DFT results

## Ba₂HgS₅ (space group Pnma), on the r2SCAN+rVV10 structure
CAM-B3LYP results
computed least direct gap: 5.57 eV

## NaInTe2 (space group I4/mcm)
rVV10 results
computed least direct gap: 0.54 eV

## half-Heusler BiGdPd
revPBE+D3 results
isotropic shear modulus: 40.9 GPa
isotropic Young's modulus: 106 GPa
isotropic Poisson's ratio: 0.296
elastic constant C11: 142 GPa
elastic constant C12: 58.9 GPa
elastic constant C13: 58.9 GPa
observed: Young's modulus 102 GPa (half-Heusler, polycrystal, spark plasma sintered, PEM)

## half-Heusler HfPdSn
RPBE results
lattice constant a: 6.413 Å
observed: a = 6.299 Å (diffraction)

## iridium(IV) selenide (space group Pnma)
BEEF-vdW results
formation energy: -0.3 eV per atom

## foordite tin niobate
r²SCAN0 results
lattice constant a: 17.049 Å
lattice constant b: 4.859 Å
lattice constant c: 5.551 Å
cell angle β: 91.29 degrees
observed: SnNb2O6 (C2/c): a = 17.12 Å (film, 20 nm, X-ray diffraction, on the paper's own axes)

## iron(II) pyroborate (space group P1̄)
PBE0 results
remark: in its own antiferromagnetic order
magnetic moment: 0.0 μB per atom

## Br₂Hg₃Se₂ (space group C2/m)
revPBE+D3 results
computed least direct gap: 1.34 eV
observed: band gap 2.22 eV (direct)

## AgPd(IO3)3 (space group P-1), on the r2SCAN structure
DD-r²SCANH with spin-orbit coupling results
computed band gap: 4.0 eV

## bismuth selenide iodide (space group Pnma)
GGA-PBE results
remark: it relaxed far from the starting structure
formation energy: -0.4 eV per atom
observed: formation enthalpy -27.2 kcal/mol, or -0.393 eV/atom (vapour pressure measurement)

## orpiment (arsenious sulfide) (space group P2₁/c)
HSEsol results
lattice constant a: 4.272 Å
lattice constant b: 9.764 Å
lattice constant c: 12.066 Å
cell angle β: 110.28 degrees
observed: a = 4.22, b = 9.57, c = 11.46 Å (monoclinic layered orpiment, powder XRD, on the paper's own axes)

## C15 TaV₂
revPBE+D3 results
magnetic moment: 0.0 μB per atom

## In₃La (space group Pm3̄m)
HSEsol results
lattice constant a: 4.711 Å
observed: a = 4.739 Å

## Au₂Ge₂La (space group I4/mmm)
vdW-DF-cx results
volume: 20 Å³ per atom

## Bi2Mo3O12 (space group P21/c)
vdW-DF-cx results
formation energy: -1.8 eV per atom

## LuCd4O(BO3)3 (space group Cm), on the r2SCAN structure
HSE06 results
computed band gap: 3.7 eV

## Ga₂S₅Sn₂ (space group Pna2₁), on the r2SCAN structure
DD-r²SCANH with spin-orbit coupling results
computed least direct gap: 2.64 eV

## boron nitride (space group F4̄3m)
HSE06+D3 results
remark: without LO-TO splitting
highest zone-center phonon: 1100 cm⁻¹
observed: highest zone-centre phonon 1056 cm⁻¹ (zinc blende (cubic), Raman scattering)

## CdI2-type titanium(II) chloride
HSEsol results
computed least direct gap: 2.53 eV

## FeLa₄Sb₂Se₁₀ (space group Pbcm)
HSE06, corrected for spin-orbit coupling results
formation energy: -1.5 eV per atom

## InKO₆Te₂ (space group Pnma)
BLYP results
volume: 18 Å³ per atom
observed: volume 16.01 Å³/atom (298 K, diffraction)

## YGG garnet
GGA-PBE results
bulk modulus: 154 GPa
observed: bulk modulus 175 GPa (garnet, single crystal, from measured elastic constants, Brillouin scattering)

## Cd₃Cs₂Te₄ (space group Ibam)
rev-vdW-DF2 results
computed band gap: 1.5 eV
observed: band gap 2.45 eV (single crystal, direct, undoped)

## Cl₅Hg₇InS₆ (space group P1̄), on the r2SCAN+rVV10 structure
an optimally tuned hybrid with spin-orbit coupling results
computed least direct gap: 2.95 eV